We ran r2SCAN+rVV10 on orthorhombic Ba₂SiS₄ (Ama2, no. 40) and found that its volume is 28.0 Å³ per atom.
We ran r2SCAN+rVV10 on tetragonal Tb₄AsTe₃ (I4/mmm, no. 139) and found that its formation energy is -1.65 eV/atom.
When orthorhombic Y₆Ni₂Sn (Immm, no. 71) is calculated with r2SCAN, the maximum on-site magnetic moment is 0.05 μ_B, the saturation magnetic polarisation Js is 0.02 T, the magnitude of the spin polarization at the Fermi level is 8 % and the magnetic energy difference ΔE = E_other − EFM (lowest-energy other order) is 1 meV per magnetic atom.
When AgCuS (Cmcm) is calculated with r2SCANh, the magnetic moment is 0.00 μB/atom.
We ran r2SCAN on hexagonal Hf₂MnFe₃ (P6₃/mmc, no. 194) and found that its calculated density is 10.94 g cm⁻³, its signed distance to the hull of all other phases (positive above) is 34 meV/atom, its cohesive energy (E_coh) is 5.20 eV/atom and its DOS at the Fermi level is 0.39 per eV per atom.
We ran r2SCAN on monoclinic Ca(O₂)₂ (C2/m, no. 12) and found that its calculated density is 2.69 g cm⁻³, its signed distance to the hull of all other phases (positive above) is 128 meV/atom, its cohesive energy (E_coh) is 3.87 eV/atom and its DOS at the Fermi level is 0.05 per eV per atom.
When KCo2Se2 (I4/mmm) is calculated with r2SCAN, the maximum on-site magnetic moment is 2.06 μ_B, the saturation magnetic polarisation Js is 0.00 T and the magnetic energy difference ΔE = E_other − EFM (lowest-energy other order) is -2 meV per magnetic atom. As measured, it has an ordered moment of 0.6 μB (for Co, powder neutron diffraction).
We ran r2SCAN on γ-LiIO₃ and found that its formation energy is -1.00 eV/atom. Experiment gives LiIO3 (P63) a formation enthalpy of -120.31 kcal/mol, or -1.0434 eV/atom (298 K).